Ba2Sr2AsBiO (Imm2) was studied in PBEsol, where its ΔE_f equals -1.56 eV atom⁻¹.
hexagonal Fe3Sn (+2.4% biaxial strain parallel to (0001)) was studied in r2SCAN, where its cell volume per atom equals 14.6 Å³ per atom. Experiment gives unstrained Fe3Sn (P63/mmc) a volume of 13.98 Å³/atom (diffraction).
Ga2Al2AsSb3 (P3m1) was studied in r2SCAN (remark: doubtful), where its average κ_L at room temperature equals 23.11 W/(m K), its κ_ph ∥ c at room temperature equals 21.16 W/(m K) and its lattice thermal conductivity (κ_xx + κ_yy + κ_zz)/3 at room temperature with one isotope per element equals 23.57 W/(m K).
Within PBEsol, Au2InBS4 (I-4) is found to have a ΔE_f of -0.23 eV atom⁻¹.